Calculated properties

According to r2SCAN+D3(BJ), 2H-SnS2 in P-3m1, #164 has a hole eff. mass (directional harmonic avg.) of 0.877 mₑ.
According to PET-OMat-S+D3(BJ) (machine-learned potential), zinc blende ZnSe (-2% biaxial strain parallel to (111)) (remark: without LO-TO splitting) has a highest Γ-point phonon frequency of 219 cm⁻¹. Measurements on unstrained ZnSe (zinc blende, F-43m) find a highest zone-centre phonon of 205 cm⁻¹ (powder, 300 K, Raman scattering).
At the PET-OMAD-S (machine-learned potential) level, ZnSiN2 in R3m, #160 shows a frequency of the lowest Γ-point optical mode (negative values denote imaginary frequencies) of 175.6 cm⁻¹.
According to LAK, α-MgH2 in P42/mnm (at 7.5 GPa) has a theoretical smallest valence-to-conduction band gap at the same k-point of 5.837 eV.
At the GW (G₀W₀@LDA) level, rhombohedral KNbO3 in R3m shows a theoretical bandgap energy of 3.6 eV.
At the MACE-MPA-0 (machine-learned potential) level, TaNbMo2 in P2/m shows a bulk modulus of 253 GPa.
At the PBEsol level, Pd2Si in Fm-3m, #225 shows a bulk modulus of 182 GPa.
According to HSEsol, hexagonal LiO in P63/mmc (at 1.5 GPa) has a theoretical smallest valence-to-conduction band gap at the same k-point of 4.393 eV. In the lab, LiO (P63/mmc) at ambient pressure shows an optical gap of 3.0 eV (powder, 295 K, UV/Vis diffuse reflectance).
At the PET-OMAD-S+D3(BJ) (machine-learned potential) level, diamond (C) (-1% biaxial strain parallel to (001)) shows a V/N of 5 A^3/atom. As measured, unstrained C (Fd-3m) has a volume of 5.67 Å³/atom (323 K, diffraction).
At the PBE0@PBE level, MgGeN2 in R-3m, #166 shows a theoretical smallest valence-to-conduction band gap at the same k-point of 4.845 eV. When MgGeN2 (Pna21) is measured, the band gap is 4.28 eV (film, optical transmittance).
According to LDA, LiZnP in F-43m, #216 (at a pressure of 12 GPa) has a theoretical smallest valence-to-conduction band gap at the same k-point of 2.468 eV.
According to PBEsol, AlB2-type MgB2 in P6/mmm has a mass density of 2.681 g cm⁻³, an average nearest-neighbor distance of 2.008 Å, an a of 3.061 Å, a cell parameter along the c axis of 3.506 Å and an average Mg-site bond length (12 nearest neighbors) of 2.489 Å. As measured, it has a density of 2.57 g/cm³ and a = 3.083, c = 3.521 Å (AlB2 type).
At the PBEsol level, B2NP in P-4m2, #115 (-1.5% biaxial strain parallel to (001)) shows a V/N of 8 A^3/atom.
According to PBEsol, Li2CN2 in I4/mmm (at 6 GPa) has a relative volume change of -9.920 %.
According to PBEsol, scheelite-type KTcO4 in I4_1/a, #88 has a heat of formation of -1.8 eV/atom. In the lab, it shows a formation enthalpy of -1.766 eV/atom (assessed cycle from measured solution and combustion enthalpies).
At the PBEsol level, LaAlGe in I4_1md, #109 (+2.4% biaxial strain parallel to (001)) shows an average DOS within approximately ±0.2 eV of the Fermi level of 0.252 states/eV per atom, a bare in-plane plasma frequency ωp,ab of 1.713 eV, a resistivity–mean free path product in the basal plane of 73.22 10⁻¹⁶ Ω m², an energy difference ΔE with respect to the unstrained lattice of 10.50 meV atom⁻¹ and an average in-plane normal stress (+ tensile, − compressive) of 2.861 GPa.
According to PET-OMat-S (machine-learned potential), Hf2VTiN4 in I4/mmm, #139 (remark: not the ground state) has a bulk modulus of 241 GPa.
At the PBEsol level, α-Sn (uniaxially strained by -0.8% along [110]) shows a V/N of 35 A^3/atom. As measured, unstrained Sn (Fd-3m) has a volume of 34.19 Å³/atom (diffraction).
According to r²SCAN, HfTi3N4 in Cmmm has a heat of formation of -1.9 eV/atom.
At the PET-OMat-S (machine-learned potential) level, cuprite Cu2O (uniaxially strained by +1.5% along [001]) shows an energy difference ΔE with respect to the unstrained lattice of -0.213 meV atom⁻¹ and a σ (uniaxial, tension positive) of -0.311 GPa.
At the rSCAN level, β-SiC shows a hole eff. mass (directional harmonic avg.) of 0.467 mₑ. In the lab, it shows a hole mass of 0.45 m_e (3C).
According to GLLB-SC, TiSi2C3 in I-4m2, #119 (+3% biaxial strain parallel to (001)) has a theoretical bandgap energy of 1.8 eV.
At the GW (G₀W₀@PBE) level, cubic BAs in F-43m (at 2.5 GPa) shows a theoretical smallest valence-to-conduction band gap at the same k-point of 4.130 eV. In experiments on BAs (zinc blende, F-43m) at ambient pressure, the smallest direct gap is 4.12 eV (300 K, spectroscopic ellipsometry).
According to PBEsol, zinc blende ZnO has an effective mass of electrons of 0.11 mₑ. As measured, ZnO (phase not stated) has an electron mass of 0.24 m_e (single crystal, bare mass, magnetic field perpendicular to c, cyclotron resonance).